PBE+D3(BJ) predicts that Cu2AsCl [P-6m2] (at 8 GPa) has a volume of 17 A^3/atom.

DFT-r2SCAN predicts that InScO₃ [C2/m] has a volume of 13 A^3/atom.

DFT-PBEsol predicts that InGaPAs [Pm] has a volume of 24 A^3/atom.

MACE-MPA-0 (machine-learned potential) predicts that Nb₇MoN₈ [Pmm2] (+0.8% isotropic strain within the (010) plane) has a volume of 11 A^3/atom.

revTPSS gives B2 NiGa (-2% isotropic strain within the (110) plane) a volume of 11 A^3/atom. As measured, unstrained NiGa (Pm-3m) has a volume of 12.02 Å³/atom (diffraction).

SevenNet-0 (machine-learned potential) predicts that Fe₃SO₆ [R3] (at p = 15 GPa) has a volume of 10 A^3/atom.

DFT-PBE predicts that cubic strontium zirconate [Pm-3m] has a volume of 14 A^3/atom. Experiment gives SrZrO3 (Pnma) a volume of 13.79 Å³/atom (diffraction).

DFT-r2SCAN predicts that rutile titanium dioxide (+0.75% isotropic strain within the (001) plane) has a volume of 11 A^3/atom. In experiments on unstrained TiO2 (P42/mnm), the volume is 10.41 Å³/atom (diffraction).